{"formula": "cubic antiperovskite Ca3GeO", "sg": "Pm-3m", "xc": "WC", "theoretical band gap [eV]": 0.0, "observed": "Ca3GeO (Imma): optical gap 0.8 eV (from a Tauc plot for a direct gap, at room temperature, by diffuse reflectance, on a pressed powder)"}
{"formula": "cubic NaCaAs", "sg": "F-43m", "xc": "MS0", "theoretical band gap [eV]": 2.2}
{"formula": "Rb2K2BeP2", "sg": "R-3m", "xc": "TM", "theoretical band gap [eV]": 1.0}
{"formula": "hexagonal LaIrAl", "sg": "P-62m", "xc": "HSE", "theoretical band gap [eV]": 0.0}
{"formula": "orthorhombic MgZnAl", "sg": "Cmcm", "xc": "HSE", "theoretical band gap [eV]": 0.0}
{"formula": "15R-ZnS", "case": "(0001)-plane biaxial strain: +1.6%", "xc": "EV93", "theoretical band gap [eV]": 2.8, "observed": "unstrained ZnS (sphalerite, F-43m): band gap 3.6 eV (at Γ)"}
{"formula": "tetragonal ordered ZrRhAs0.5P0.5", "sg": "P-4m2", "xc": "GGA-PBEsol", "theoretical band gap [eV]": 1.4}
{"formula": "tetragonal CuGa3Sb2Se2", "sg": "P-4m2", "xc": "r²SCAN+D4", "theoretical band gap [eV]": 0.0}
{"formula": "monoclinic BiO2", "sg": "C2/c", "xc": "DD-RSH-CAM", "theoretical band gap [eV]": 2.9, "observed": "optical gap 2.0 eV (at an unstated temperature)"}
{"formula": "Pb2Mn2S3Te", "sg": "Pm", "xc": "HISS", "remark": "not the ground state", "theoretical band gap [eV]": 2.1}
{"formula": "monoclinic Cs4AuCuAs2", "sg": "C2/m", "xc": "HSE", "theoretical band gap [eV]": 1.6}
{"formula": "tetragonal ZrCuGe2", "sg": "P4/nmm", "xc": "r²SCAN", "theoretical band gap [eV]": 0.0}